| crystal | space group | case | method | remark | result | experiment |
|---|---|---|---|---|---|---|
| BaSr2Ga2Al3 | P63/mmc | - | DFT-PBEsol | - | electronic density of states near the Fermi level (within about 0.4 eV) 0.457 states/eV per atom | - |
| tetragonal ordered Fe₃Ga₀.₅Al₀.₅ | P4/mmm | - | rVV10 | - | electronic density of states near the Fermi level (within about 0.4 eV) 0.727 states/eV per atom; degree of spin polarisation around E_F -17.45 %; largest local magnetic moment (spin contribution) 2.328 Bohr magnetons | - |
| trigonal TiCo₂NiSi₅ | P3m1 | neutral Ni vacancy, 36-atom cell | DFT (LDA) | - | electronic density of states near the Fermi level (within about 0.4 eV) 0.406 states/eV per atom | - |
| hexagonal EuGaGe | P6₃/mmc | neutral Eu vacancy (site 1 of 2), 36-atom cell | DFT-r2SCAN | - | electronic density of states near the Fermi level (within about 0.4 eV) 1.648 states/eV per atom; degree of spin polarisation around E_F 86.36 %; net spin magnetisation per cell 77.37 Bohr magnetons; largest local magnetic moment (spin contribution) 6.887 Bohr magnetons | - |
| cubic HfTaFe₄ | F4̄3m | Al on the Fe site, 1 in 16 | DFT-PBEsol | - | electronic density of states near the Fermi level (within about 0.4 eV) 1.029 states/eV per atom; degree of spin polarisation around E_F -14.55 %; largest local magnetic moment (spin contribution) 1.595 Bohr magnetons | - |
| hexagonal Zr₃TiWSi₃ | P6̄c2 | neutral Zr interstitial, 32-atom cell | DFT (LDA) | - | electronic density of states near the Fermi level (within about 0.4 eV) 0.590 states/eV per atom | - |
| tetragonal Zr₄AuIn₃ | P4/mmm | - | MS-PBEl | - | electronic density of states near the Fermi level (within about 0.4 eV) 0.648 states/eV per atom | - |
| TiTaGe | I4/mmm | Nb substituting for Ta, 1 in 10 | DFT (LDA) | - | electronic density of states near the Fermi level (within about 0.4 eV) 0.636 states/eV per atom | - |
| tetragonal LaAuGa₂Al₄ | P4/mmm | Hg on the Au site, 12.5% Hg | r2SCAN-L | doubtful | electronic density of states near the Fermi level (within about 0.4 eV) 0.293 states/eV per atom | - |
| TiMn2Pt | P4/mmm | Zr substituting for Ti, 1 in 8 | DFT-PBEsol | - | electronic density of states near the Fermi level (within about 0.4 eV) 1.137 states/eV per atom; net spin magnetisation per cell 0.000 Bohr magnetons; largest local magnetic moment (spin contribution) 2.572 Bohr magnetons | - |
| L12 Pt₃Ag | Pm3̄m | - | LDA+SOC | - | electronic density of states near the Fermi level (within about 0.4 eV) 0.954 states/eV per atom | - |
| orthorhombic Zr₆N₂O | Pnnm | neutral O vacancy, 36-atom cell | DFT-PBEsol | - | electronic density of states near the Fermi level (within about 0.4 eV) 0.713 states/eV per atom | - |
| monoclinic Mg₂PtAg₂Pd | Pm | - | HISS | - | electronic density of states near the Fermi level (within about 0.4 eV) 0.244 states/eV per atom | - |
| L12 MnPt₃ | - | Co on the Mn site, 11.1% Co | TASK | - | electronic density of states near the Fermi level (within about 0.4 eV) 0.633 states/eV per atom; degree of spin polarisation around E_F 2.49 %; net spin magnetisation per cell 41.33 Bohr magnetons; largest local magnetic moment (spin contribution) 4.215 Bohr magnetons | - |
| Sc3CoGa3Ge2 | P31m | Al substituting for Ge, 1 in 6 | DFT-r2SCAN | - | electronic density of states near the Fermi level (within about 0.4 eV) 0.297 states/eV per atom | - |
| cubic SrAg₅ | F4̄3m | neutral Ag vacancy (6-fold site), 24-atom cell | N12 | - | electronic density of states near the Fermi level (within about 0.4 eV) 0.375 states/eV per atom | - |
| orthorhombic TaB | Cmcm | Nb on the Ta site, 25% Nb | DFT-r2SCAN | - | electronic density of states near the Fermi level (within about 0.4 eV) 0.212 states/eV per atom | - |
| monoclinic ordered Sn₀.₅Ge₀.₁₈₇₅Si₀.₃₁₂₅ | Pm | - | r2SCAN+rVV10 | - | electronic density of states near the Fermi level (within about 0.4 eV) 0.093 states/eV per atom | - |
| tetragonal ZrTiIr₂Co₂Zn₂ | P4̄m2 | Sc on the Ti site, 1 in 4 | DFT-r2SCAN | doubtful: the average over energy may be far from the value at the Fermi level itself, and can even change the other way | electronic density of states near the Fermi level (within about 0.4 eV) 0.287 states/eV per atom | - |
| NbIr | Pmma | - | HSEsol | - | electronic density of states near the Fermi level (within about 0.4 eV) 0.665 states/eV per atom | - |
| tetragonal Ca₄PdAg | P4/mcc | Ni on the Pd site, 1 in 4 | DFT-r2SCAN | - | electronic density of states near the Fermi level (within about 0.4 eV) 0.649 states/eV per atom | - |
| TiNb2Ru4Al | R-3m | neutral Ti-on-Nb antisite, 32-atom cell | r2SCAN+SOC | - | electronic density of states near the Fermi level (within about 0.4 eV) 0.434 states/eV per atom | - |
| monoclinic Si₈CGe₇ | Pm | - | HSEsol | - | electronic density of states near the Fermi level (within about 0.4 eV) 0.038 states/eV per atom | - |
| A15 Mo₃Al | - | Bi on the Mo site, 16.7% Bi | DFT-PBEsol | - | electronic density of states near the Fermi level (within about 0.4 eV) 0.771 states/eV per atom | - |
| orthorhombic La₂RhPtZn₄ | Amm2 | neutral Pt vacancy, 32-atom cell | vdW-DF2 | - | electronic density of states near the Fermi level (within about 0.4 eV) 0.504 states/eV per atom | - |
| rhombohedral Hf₂CS | R3m | N on the S site, 25% N | DFT-HSE06 | - | electronic density of states near the Fermi level (within about 0.4 eV) 0.180 states/eV per atom | - |
| orthorhombic Ca₂Pd₃AgSb₄ | C222 | Zn on the Pd site (5-fold site), 1 in 9 | DFT-PBEsol | - | electronic density of states near the Fermi level (within about 0.4 eV) 0.373 states/eV per atom | - |
| tetragonal Sr₄ZnIn | P4/mmm | - | DFT-HSE06 | - | electronic density of states near the Fermi level (within about 0.4 eV) 0.666 states/eV per atom | - |
| hexagonal Ti₃Rh₂In₃ | P6̄2m | neutral B interstitial, 24-atom cell | DFT-PBEsol | - | electronic density of states near the Fermi level (within about 0.4 eV) 0.691 states/eV per atom | - |
| tetragonal CaCu₆As₂ | P4/mmm | neutral antisite As on the Cu sublattice (12-fold site), 36-atom cell | optPBE-vdW | - | electronic density of states near the Fermi level (within about 0.4 eV) 0.303 states/eV per atom | - |
| tetragonal YC₂ | I4/mmm | P on the C site, 1 in 16 | DFT-PBEsol | - | electronic density of states near the Fermi level (within about 0.4 eV) 0.255 states/eV per atom | - |
| L21 TiCo₂Al | - | - | DFT (LDA) | - | electronic density of states near the Fermi level (within about 0.4 eV) 0.749 states/eV per atom; degree of spin polarisation around E_F 15.42 %; largest local magnetic moment (spin contribution) 0.361 Bohr magnetons | ordered moment = 0.35 μB (for Co) |